- hexagonal Y2O3 (space group P-3m1, #164): HSE12 theoretical band-gap energy 6.24 eV; vs experiment: Y2O3 (cubic, Ia-3): band gap = 5.6 eV
- Y3PtAg2 (space group P4/mmm): AM05 density of states within about 0.4 eV of the Fermi energy 0.743 states/eV per atom
- Al2S3 (space group C2/m): PBEsol (remark: without LO-TO splitting) highest phonon wavenumber at q = 0 (without LO–TO splitting) 489 cm⁻¹
- Cr3Si-type Nb3Sb, pressure: 4 GPa: r2SCAN bulk modulus B0 199 GPa
- AlAgGeO4 (space group I-4, #82): r2SCAN electron effective mass 0.40 m_e
- HgNa2Cs2P2 (space group R-3m, #166): r2SCAN lowest q = 0 optical phonon frequency ν_opt (minus sign if imaginary) 36.76 cm⁻¹
- InBa2O3Br (space group P4/nmm, #129), +2% biaxial strain parallel to (001): r2SCAN+D3(BJ) static dielectric constant ε0 25.9
- Al4InN5 (space group I-4m2, #119): HSE06 single-crystal elastic constant C33 269.9 GPa, single-crystal elastic constant C44 150.4 GPa, Voigt-Reuss-Hill Poisson ratio ν_VRH 0.269, hardness (Vickers, empirical estimate) 16.21 GPa, polycrystalline longitudinal elastic wave velocity vl 8.884 km s⁻¹, polycrystalline transverse sound velocity 4.993 km s⁻¹
- HfSeTe (space group P3m1, #156), +2% biaxial strain parallel to (0001): SCAN+rVV10 volume 28.6 A^3/atom
- Ir5Cu (space group P4/mmm): TASK density of states within about 0.2 eV of the Fermi energy 0.870 states/eV per atom
- NbAs2 (space group C2/m, #12), -1.5% biaxial strain parallel to (100): N12 (remark: without LO-TO splitting) highest phonon wavenumber at q = 0 (without LO–TO splitting) 315 cm⁻¹; vs experiment: unstrained NbAs2 (monoclinic, C2/m): highest zone-centre phonon = 300 cm⁻¹ (single crystal, 10 K, polarized Raman scattering)
- Al4Cu3W (space group Cmmm, #65): MACE-MPA-0 (machine-learned potential) lowest q = 0 optical phonon frequency ν_opt (minus sign if imaginary) 80.02 cm⁻¹
- In5P4Sb (space group I-4, #82): PBEsol+D3(BJ) ΔEf -0.10 eV per atom
- Ti2Ba3Te6 (space group I4/mmm, #139): r2SCAN (remark: doubtful: the cell isn't fully relaxed) volume 36.7 A^3/atom
- Sn3HfO8 (space group C2/m, #12): LDA volume 11.9 A^3/atom
- AgTi2 (space group I4/mmm, #139), under uniaxial strain of -1% in the [001] direction: EAM (force field) volume 17.9 A^3/atom
- Hg2Cd2SeS2Te (space group Pm, #6), under uniaxial strain of -2% in the [010] direction: Stillinger-Weber (force field) (remark: without LO-TO splitting) highest phonon wavenumber at q = 0 (without LO–TO splitting) 356 cm⁻¹
- Zn3BeS3Se (space group R3m, #160): mBJ electron effective mass 0.34 m_e
- Ga2AlB2P5 (space group R3m, #160), pressure: 1.5 GPa: PET-MAD-S 1.6 (machine-learned potential) volume 16.5 A^3/atom
- InScN2 (space group R-3m, #166), pressure: 3 GPa: DD-RSH-CAM theoretical band-gap energy 3.29 eV
- In5ZnRh4La2 (space group Cmmm, #65): HSE06 theoretical band-gap energy 0.00 eV
- CdNi (space group Pnma, #62): PBEsol lowest q = 0 optical phonon frequency ν_opt (minus sign if imaginary) 63.16 cm⁻¹
- Ca4SrO5 (space group C2/m, #12), biaxially strained by +1.6% in the (001) plane, cell otherwise fixed: HSE06 theoretical band-gap energy 5.11 eV
- ZnSiN2 (space group R-3m, #166): r2SCAN (remark: without LO-TO splitting) highest phonon wavenumber at q = 0 (without LO–TO splitting) 752 cm⁻¹
- Sc6P3TeSe2 (space group C2/m, #12): TM ΔEf -1.61 eV per atom
- CsSiO6I (space group P312, #149): mBEEF electron effective mass 0.69 m_e
- TaNb2TiC4 (space group Pmm2, #25): PBEsol (remark: without LO-TO splitting) highest phonon wavenumber at q = 0 (without LO–TO splitting) 673 cm⁻¹
- CaF2 (space group Fm-3m, #225): r2SCAN+D3(BJ)-ATM average high-frequency dielectric constant 2.197, long-wavelength index of refraction (isotropic average) 1.482, birefringence (ne − no) 0.000; vs experiment: electronic permittivity = 2.04, refractive index = 1.434 (fluorspar, at 589 nm); CaF2 (Fm-3m): size of the birefringence = 0.0025 (evaporated film, from columnar microstructure, optic axis normal to film)
- ZnSn2HgTe4 (space group C2/m, #12): PET-OMat-S (machine-learned potential) ΔEf -0.20 eV per atom
- SbRh3 (space group Pm-3m, #221): AM05 density of states within about 0.2 eV of the Fermi energy 0.622 states/eV per atom, mean Fermi speed 3.169 10⁵ m/s
- NiScAs (space group F-43m, #216), -1% biaxial strain parallel to (001): HSE06 theoretical band-gap energy 0.69 eV
- Cu5Al (space group F-43m): WC volume 12.6 A^3/atom